DFT results

rVV10 gives Fe2CrCSn (P4/mmm) (remark: doubtful) a shear modulus (VRH average) of 91.29 GPa, a Young's modulus E in the Hill approximation of 233.9 GPa, a single-crystal elastic constant C11 of 319.1 GPa, a single-crystal elastic constant C12 of 86.43 GPa, a single-crystal elastic constant C13 of 100.4 GPa and a single-crystal elastic constant C33 of 404.1 GPa. r²SCAN predicts that Ca₄ZnO₅ (I4, #79) ((001) biaxial strain, ε = +1.5%) has a cell volume per atom of 13.4 Å³ per atom. GGA-PBEsol predicts that BaMoSe3 (P63/mmc) (at 2 GPa) has an electronic density of states near the Fermi level (within about 0.2 eV) of 0.439 states/eV per atom, a spin polarisation near the Fermi level of 57.39 % and a highest spin magnetic moment among all atomic sites of 1.059 Bohr magnetons. GGA-PBEsol gives ZnCdSe4 (P21/c) (+6.75% shear strain between [001] and [010]) (remark: doubtful) an electron band mass of 0.29 m_0. r2SCAN+D3(BJ) predicts that C₆H₆N₄O₂ (P1̄, #2) (under 6 GPa) (remark: doubtful: the cell isn't fully relaxed) has a direction-averaged hole mass mh (harmonic mean) of 4.183 m_0. MS-B86bl predicts that ScNiTiSi₂ (C2/m, #12) has an electronic density of states near the Fermi level (within about 0.2 eV) of 0.513 states/eV per atom. rVV10 gives ordered VPtS₃Te₀.₅Se₀.₅ (P1, #1) an electronic density of states near the Fermi level (within about 0.4 eV) of 0.437 states/eV per atom, a spin polarisation near the Fermi level of 56.21 % and a highest spin magnetic moment among all atomic sites of 1.080 Bohr magnetons. HISS gives sodium tantalum oxide (Pnma, #62) (under 3 GPa) a cell volume per atom of 12.3 Å³ per atom. Experimentally, NaTaO3 (Pnma) at ambient pressure has a volume of 11.74 Å³/atom (diffraction). PET-OMAD-S (machine-learned potential) predicts that Y₃Rh₂CuIn₃ (P6̄2m, #189) has a frequency of the lowest Γ-point optical mode (negative values denote imaginary frequencies) of 81.34 1/cm. AM05 predicts that Cs₂HgS₂ (C2/m, #12) has an electron band mass of 0.44 m_0. AM05 predicts that CaPtO₃ (P6₃mc, #186) has a theoretical band gap of 1.94 eV. HSE gives Mg₂Be₃S₄Se (Imm2, #44) a theoretical band gap of 3.37 eV.